{"compound": "Ta8Ge3C", "space_group": "P422, tetragonal", "method": "r2SCAN", "volume per atom [A^3/atom]": 15.8}
{"compound": "HfTiTa6Si4", "space_group": "Amm2, orthorhombic", "method": "r2SCAN+SOC", "volume per atom [A^3/atom]": 16.2}
{"compound": "LaAu2Zn2", "space_group": "I4/mmm, tetragonal", "system": "uniaxial strain ∥ [001]: +1.5%", "method": "r2SCAN-L", "volume per atom [A^3/atom]": 21.2}
{"compound": "SnSbAs2", "space_group": "Cm, monoclinic", "method": "PBEsol", "volume per atom [A^3/atom]": 24.2}
{"compound": "4H-Ge", "space_group": "P6_3/mmc, hexagonal", "system": "uniaxial strain ∥ [11-20]: -1.6%", "method": "GFN1-xTB (tight binding)", "volume per atom [A^3/atom]": 24.2, "experimental value": "unstrained Ge (Fd-3m): volume 22.64 Å³/atom (298 K, diffraction)"}
{"compound": "SrPd4Ag", "space_group": "F-43m", "method": "PET-MAD-S 1.6 (machine-learned potential)", "volume per atom [A^3/atom]": 18.4}
{"compound": "YSc2InN", "space_group": "P4/mmm", "method": "HSE12", "volume per atom [A^3/atom]": 19.1}
{"compound": "LuMn2Sb2", "space_group": "P-3m1", "method": "r2SCAN", "volume per atom [A^3/atom]": 24.0}
{"compound": "alpha-FeSi2", "system": "uniaxial strain ∥ [001]: -1%", "method": "LAK", "volume per atom [A^3/atom]": 12.3, "experimental value": "unstrained FeSi2 (P4/mmm): volume 12.88 Å³/atom (diffraction)"}
{"compound": "SrPdPt2O6", "space_group": "Cmmm, orthorhombic", "system": "+1.5% biaxial strain parallel to (100)", "method": "r2SCAN", "volume per atom [A^3/atom]": 12.5}
{"compound": "ZrTiAu", "space_group": "I4mm, tetragonal", "method": "PET-OMat-S (machine-learned potential)", "volume per atom [A^3/atom]": 19.2}
{"compound": "ordered Sn0.2Ge0.8", "space_group": "R3m, rhombohedral", "method": "SOGGA", "volume per atom [A^3/atom]": 24.8}
{"compound": "NbMo5PtCu", "space_group": "Pmm2, orthorhombic", "method": "PBEsol", "volume per atom [A^3/atom]": 15.1}
{"compound": "Ge3C", "space_group": "R3m, rhombohedral", "method": "PET-OMAD-S (machine-learned potential)", "volume per atom [A^3/atom]": 16.9}
{"compound": "LaPt2ZnAg", "space_group": "F222, orthorhombic", "method": "optPBE-vdW", "volume per atom [A^3/atom]": 20.8}
{"compound": "Sn2TeSe6", "space_group": "P-31m, trigonal", "method": "rVV10", "volume per atom [A^3/atom]": 27.7}